Computed values

1. GeSiO₄ (space group I4₁md), neutral Si antisite on the Ge site (SiGe), 48-atom supercell: HSE06 calculated largest Eg near the Fermi energy 5.276 eV, calculated energy gap between occupied and unoccupied states 5.276 eV
2. cobalt nickel silicide (Co₂NiSi₃), (11-20) film, approximately 8 Å thick, {110} in cubic notation, with palladium replacing the outermost cobalt: LDA calculated band-gap energy 0.00 eV
3. sodium copper fluoride (Na₂CuF₄) (space group P2₁/c), (010) slab, 4.6 Å slab: r2SCAN mean nearest-neighbour (NN) spacing 1.984 Å, height difference between the highest and lowest nuclei in the film 2.802 Å, shortest interatomic contact 1.884 Å
4. Ag-In-Sn compound Ag₂In₆Sn (space group Cm), neutral Sn antisite on the In site (SnIn) (site 6 of 6), supercell size: 27 atoms, reference: pure elements: HSE06 (remark: doubtful: it includes the strain energy of another functional's geometry) defect formation enthalpy ΔHf 0.19 eV
5. alpha-vanadium(V) oxide (space group Pmmn), Cu dopant on a vanadium site (Cu_V), 1 out of 8: optB88-vdW calculated largest Eg near the Fermi energy 0.598 eV, calculated energy gap between occupied and unoccupied states 0.000 eV; vs lab value: undoped V2O5 (Pmmn): optical gap = 2.31 eV (powder, diffuse reflectance)
6. strontium copper nickel phosphide (SrCuNiP₂) (space group I4̄m2), (100) slab, 8.0 Å slab: HSE06 electronic DOS in a window of about ±0.2 eV centered on the Fermi energy 0.400 states/eV per atom
7. Rb₄SSe (space group R3̄m): HSE06 calculated largest Eg near the Fermi energy 2.735 eV, calculated energy gap between occupied and unoccupied states 2.735 eV
8. Hf₄ZrSTe₉, neutral missing Hf atom (VHf) (site 2 of 4) in a sheet, 30-atom supercell: PBEsol workfunction 5.03 eV
9. orthorhombic CaVO₃(100) surface (space group Pnma), 10.6 Å slab: r2SCAN+D3(BJ) total magnetic moment per atom 0.20 μB/atom
10. Ba₄PoI₄(001) surface (space group C2/m), 10.4 Å slab: HSE06 workfunction 2.29 eV
11. Pb₄S₂SeTe (space group R3̄m): HSE06 volume per atom 29.1 Å^3/atom
12. Ir-In compound IrIn₂ (space group Fm3̄m), (110) slab, 6.7 Å slab: v2-sregTM (remark: doubtful) electronic DOS in a window of about ±0.2 eV centered on the Fermi energy 0.502 states/eV per atom
13. Ru3Co3CuNi (space group Pmm2): PET-OMat-S (machine-learned potential) mixing energy relative to Ru₃Co₃Cu₂ and Ru₃Co₃Ni₂ in the Pmm2 structure 4.000 meV atom⁻¹
14. chromium zirconium tantalum carbide (CrZr₂TaC₄) (space group Cmmm), neutral missing C atom (VC) (next to 1 Cr, 1 Ta and 4 Zr), 32-atom supercell: HSE06 electronic DOS in a window of about ±0.4 eV centered on the Fermi energy 0.130 states/eV per atom, degree of spin polarisation around EF -10.31 %, net μ_spin per cell 10.55 μB, largest on-site spin moment 2.687 μB
15. RbAg3Te2 (space group P-3m1), neutral Te vacancy, 36-atom cell, from the pure elements: LDA (remark: doubtful: it includes the strain energy of another functional's geometry) defect formation enthalpy ΔHf 2.18 eV
16. Rh3Cu (space group I4/mmm), neutral Rh vacancy (site 1 of 2), 32-atom cell: r2SCAN average outward movement of the atoms coordinating the defect site -0.036 Å, largest atomic shift in the host crystal 0.056 Å
17. V₂CSi (space group P6₃/mmc), neutral Si antisite on the vanadium site (Si_V), 32-atom supercell: r2SCAN average outward movement of the atoms coordinating the defect site -0.024 Å, largest atomic shift in the host crystal 0.077 Å
18. In₈P₆AsSb (space group Pm), neutral missing P atom (VP) (site 2 of 6), supercell size: 32 atoms, reference: pure elements: HSE06 (remark: doubtful: it includes the strain energy of another functional's geometry) defect formation enthalpy ΔHf 2.43 eV
19. potassium gallium hydride (KGaH) (space group C2/m), Cs dopant on a K site (CsK), 1 out of 24: r2SCAN+D4 energy of substitution 0.22 eV
20. Ru-Co-Al compound Ru₂CoAl₃ (space group P4/nmm), neutral C interstitial (Cᵢ), supercell size: 24 atoms, reference: pure elements: r2SCAN+rVV10 (remark: doubtful) defect formation enthalpy ΔHf 1.61 eV
21. TiSi (space group C2/c): WC electronic DOS in a window of about ±0.4 eV centered on the Fermi energy 0.471 states/eV per atom
22. Ge₃Si₂ (space group I4̄m2), neutral missing Si atom (VSi) (site 1 of 2), supercell of 30 atoms, under germanium-rich conditions: r2SCAN defect formation enthalpy ΔHf 3.11 eV
23. uranium chromium nitride (U₂CrN₃) (space group Immm): TM (remark: doubtful) total magnetic moment per atom 0.33 μB/atom
24. rubidium antimonide (RbSb) (space group P2₁2₁2₁), (001) slab, 19.1 Å slab: r2SCAN IP 2.23 eV
25. Ag-Cu-In compound AgCu₃In (space group P1̄), neutral missing Cu atom (VCu) (site 1 of 4), 30-atom supercell: HSE06 electronic DOS in a window of about ±0.4 eV centered on the Fermi energy 0.242 states/eV per atom
26. Ca-Ag-In compound Ca₂AgIn (space group Fm3̄m): HSE06 electronic DOS in a window of about ±0.4 eV centered on the Fermi energy 0.511 states/eV per atom
27. Mg₂Al₂S₂Se₃ (space group P3̄m1), sheet, 1 ML: r2SCAN+rVV10 (remark: doubtful: it includes the strain energy of another functional's geometry) ΔEf -1.33 eV per atom
28. strontium calcium palladium oxide (SrCaPd₂O₆) (space group Amm2): MS2 (remark: doubtful) me* 1.20 m0
29. lithium scandium manganese selenide (Li₂ScMnSe₄) (space group P2/m), neutral missing Sc atom (VSc), 32-atom supercell: r2SCAN electronic DOS in a window of about ±0.4 eV centered on the Fermi energy 0.376 states/eV per atom, degree of spin polarisation around EF 57.19 %, net μ_spin per cell 13.09 μB, largest on-site spin moment 3.810 μB
30. Sr₂HgAsSb(110) surface (space group Cmc2₁), 8.8 Å slab: HSE06 mean nearest-neighbour (NN) spacing 2.818 Å, height difference between the highest and lowest nuclei in the film 8.448 Å, shortest interatomic contact 2.611 Å
31. Cr-Pt-Cu compound CrPt₄Cu₃ (space group C2/m), Pd dopant on a Cu site (PdCu) (next to 4 Cr and 8 Pt), 1 out of 12: PBEsol electronic DOS in a window of about ±0.4 eV centered on the Fermi energy 0.774 states/eV per atom, net μ_spin per cell 10.38 μB, largest on-site spin moment 2.414 μB
32. Al2B5N7 (space group Cm), neutral B vacancy (site 2 of 3), 42-atom cell, from the pure elements: rVV10 defect formation enthalpy ΔHf 7.75 eV